Calculated properties

rock-salt SrO, under biaxial strain of -0.8% in the (001) plane by HSE06 → calculated Eg (direct) 4.838 eV [lab value: SrO (Fm-3m): smallest direct gap 5.79 eV (at X, at an unstated temperature, by optical measurements, on a single crystal)]
InZn2 (C2/m) by HSE06 → formation energy from the elements 0.1 eV atom⁻¹
InBPSb (P2_1/m) by HSE06 → atomic volume 21 Å³/atom
Ba3Se2Te (P-3m1), on the lattice of Sr3Se2Te by HSE06 → calculated electronic band gap 2.1 eV
NbRuIrCo (Pmmm), at p = 3 GPa by MGGAC → calculated electronic band gap 0.0 eV
LiMg (P-6m2) by r2SCAN → formation energy from the elements 0.0 eV atom⁻¹
ScTiW (Imma) by r2SCAN → atomic volume 19 Å³/atom
hexagonal Fe3Sn by BLYP → total magnetic moment per atom 1.8 μB/atom [lab value: net moment 1.7 μB/atom (at 2 K, by SQUID magnetometry, on a single crystal)]